DFT results

| crystal | symmetry | case | functional | remark | result | experiment |
|---|---|---|---|---|---|---|
| zincblende gallium arsenide | F$\bar{4}$3m, no. 216 | - | MACE-MPA-0+D3(BJ) (machine-learned potential) | - | V/N 22.8 A^3/atom | volume = 22.59 Å³/atom (diffraction) |
| monoclinic YScSi$_2$O$_7$ | C2, no. 5 | N-for-O substitution (site 4 of 4), 7.14% N doping | DFT (PBEsol) | - | net spin magnetisation per cell 1 Bohr magnetons | - |
| YSc5N6 | P2/m | In substituting for Sc (site 1 of 3), 1 in 10 | DFT (PBEsol) | - | energy of substitution 4.76 eV | - |
| tetragonal GaBAs$_2$ | P$\bar{4}$m2, no. 115 | Te-for-B substitution, 1 out of 8 | DFT (PBE) | doubtful: the moment doesn't fit the electron count, so bands are partly filled on this k-mesh | net spin magnetisation per cell 0.778 Bohr magnetons; maximum local spin moment 0.092 Bohr magnetons | - |
| (1 1 0)-oriented orthorhombic ordered Sn$_{0.5}$Si$_{0.5}$O$_2$ surface | C222$_1$, no. 20 | thickness t = 5.1 Å | SevenNet-l3i5 (machine-learned potential) | - | surface energy σ 0.32 J/m2 | - |
| wurtzite indium phosphide | P6$_3$mc, no. 186 | - | DFT (PBE) | - | enthalpy of formation -0.23 eV/atom | InP (F-43m): formation enthalpy = -88.7 kJ/mol (298 K) |
| RuCuAl12 | Amm2 | Cd substituting for Al (next to 9 Al and 2 Ru), 1 in 48 | r2SCAN+D3(BJ)-ATM | doubtful: it includes the strain energy of another functional's geometry | energy of substitution 0.67 eV | - |
| (1 0 0)-oriented tetragonal VNbO$_4$ surface | I$\bar{4}$m2, no. 119 | thickness t = 7.8 Å | DFT (PBE) | - | computed band gap 0.00 eV | - |